DFT results

Crystal, Space group, Theory, Remark, Bulk over shear modulus, Longitudinal sound speed [km/s], Transverse sound speed [km/s], Mean sound speed [km/s], Debye temperature [K], Minimum lattice thermal conductivity [W/(m K)], expt.
Y2InBi, "Cmcm, no. 63", r2SCAN+rVV10, "metallic, and in good metals electrons carry most of the heat", 1.74, 3.89, 2.22, 2.46, 237, 0.48, -
Sr2MnSbSe5, "Cmc21, no. 36", r2SCAN+rVV10, "metallic, and in good metals electrons carry most of the heat", 2.52, 3.58, 1.82, 2.04, 204, 0.45, -
Ti, "Cmcm, no. 63", DFT-r2SCAN, "metallic, and in good metals electrons carry most of the heat", 2.09, 6.00, 3.24, 3.62, 417, 1.0, "Ti (P63/mmc): transverse speed of sound 3.12 km/s, mean speed of sound 3.539 km/s (polycrystal, 298 K, Debye average of ultrasonic velocities), Debye temperature 425 K (calorimetric, low-temperature specific heat); Ti (phase not stated): longitudinal speed of sound 6070 m/s (polycrystal, 293 K, isotropic, unbounded solid)"
Rh4AgZn5, "P4/mmm, no. 123", DFT-r2SCAN, "metallic, and in good metals electrons carry most of the heat", 2.37, 5.06, 2.63, 2.94, 366, 1.0, -
NdZn, "Pm-3m, no. 221", DFT-r2SCAN, "metallic, and in good metals electrons carry most of the heat", 1.93, 3.69, 2.04, 2.27, 233, 0.51, -
Nb2Ru3Pd3, Pmmm, DFT-r2SCAN, "metallic, and in good metals electrons carry most of the heat", 1.96, 6.13, 3.38, 3.76, 456, 1.2, -
EuDy2S4, "Pnma, no. 62", DFT-r2SCAN, -, 1.75, 4.22, 2.40, 2.67, 276, 0.60, -
Ti4CuGa3, "P4/mmm, no. 123", DFT-r2SCAN, "metallic, and in good metals electrons carry most of the heat", 1.68, 6.03, 3.47, 3.85, 464, 1.2, -